Simulation summary

According to r²SCAN, AlCoMnNb (F-43m) (-1% isotropic strain within the (001) plane) has an atomic volume of 12.7 Å3/atom.

At the WC level, wurtzite cadmium selenide shows an atomic volume of 27.9 Å3/atom. As measured, it has a volume of 28.05 Å³/atom (diffraction).

According to CHGNet 0.3.0 (machine-learned potential), GeSi7 (Amm2) has an atomic volume of 20.8 Å3/atom.

According to GGA-PBEsol, InCs3I3Br3 (R3m) (at 1 GPa) has an atomic volume of 44.1 Å3/atom.

At the SevenNet-l3i5+D3(BJ) (machine-learned potential) level, ordered Mg0.5Zn0.5O (P3m1) (ordered P3m1 structure with 17% unlike-atom pairs) shows an atomic volume of 12.0 Å3/atom.

According to PET-OMat-S (machine-learned potential), HfTaSi (P3212) has an atomic volume of 17.8 Å3/atom.

At the PBE+D3(BJ) level, wurtzite AlN (P63mc) (-0.8% biaxial strain in the (10-10) plane) shows an atomic volume of 10.3 Å3/atom. In the lab, unstrained AlN (P63mc) shows a volume of 10.43 Å³/atom (diffraction).

At the MACE-MPA-0 (machine-learned potential) level, ordered Cd0.5Zn0.5SnSb2 (Fmm2) shows an atomic volume of 34.0 Å3/atom.

At the GGA-PBE level, ordered Sc0.25In0.25Ga0.25Al0.25N (P1) (ordered P1 structure with 56% unlike-atom pairs) shows an atomic volume of 13.1 Å3/atom.

At the GGA-PBE level, FeLiC2O6 (R32) (-0.75% strain applied along the [0001] axis) shows an atomic volume of 10.0 Å3/atom.

According to LDA, gallium orthophosphate (GaPO4) (I-4) has an atomic volume of 14.4 Å3/atom. In experiments on GaPO4 (P3121), the volume is 12.60 Å³/atom (173 K, diffraction).

According to GGA-PBE, Nb4Ru (I4/mmm) (at 3 GPa) has an atomic volume of 17.3 Å3/atom.